Calculated properties

scheelite-type barium tungstate in I4$_{1}$/a (1.5 GPa) was studied in r2SCAN, where its static permittivity equals 8.5. As measured, BaWO4 (I41/a) at ambient pressure has a static permittivity of 8 (ceramic, microwave frequency).
Within revTPSS, Ag$_{3}$Al$_{5}$ in Cmm2 is found to have a density of states within about 0.2 eV of the Fermi level of 0.365 states/eV per atom.
Within mTASK, SiGeO4 in P1 (+1% biaxial strain in the (100) plane) is found to have a theoretical band gap of 6.92 eV.
Within PBEsol, Mg2TiTaN4 in P2/m is found to have a volume of 10.0 Å³ per atom.
Within r2SCAN, Fe2O5 in C2/m (on the lattice of Ru2O5) is found to have a lowest optical phonon at the zone centre (negative if imaginary) of -104.1 cm⁻¹.
Within PBEsol, Ga$_{3}$AlN$_{2}$P$_{2}$ in P3m1 (fixed Ga$_{3}$AlN$_{2}$As$_{2}$ cell) is found to have a lowest optical phonon at the zone centre (negative if imaginary) of 67.63 cm⁻¹.
CuCdInS$_{3}$ in Cm was studied in PET-OMAD-S (machine-learned potential), where its shear modulus (Hill average) equals 21.04 GPa, its Young's modulus (Hill average) equals 57.15 GPa, its Poisson's ratio (Hill average) equals 0.358, its longitudinal speed of sound in a polycrystal equals 4.425 km/s, its transverse speed of sound in a polycrystal equals 2.079 km/s and its elastic Debye temperature equals 248.6 K.
SrSn in Cmcm was studied in MACE-MPA-0 (machine-learned potential), where its volume equals 35.0 Å³ per atom. Measurements on it find a volume of 33.92 Å³/atom (diffraction).
Within PBEsol, Hf$_{2}$NiAl in Pmm2 is found to have a volume of 17.1 Å³ per atom.
ZnGa$_{2}$Se$_{2}$ in R-3m was studied in r2SCAN, where its bulk modulus equals 18 GPa.
Within PET-OMAD-S (machine-learned potential), BeO in P63/m is found to have an elastic Debye temperature of 1006 K. In experiments on BeO (P63mc), the Debye temperature is 1173 K.
barium iron tantalate (Ba$_{2}$FeTaO$_{6}$) in Fm-3m (fixed Ba$_{2}$AlTaO$_{6}$ cell) was studied in PBEsol (remark: without LO-TO splitting), where its top optical phonon equals 804 cm⁻¹.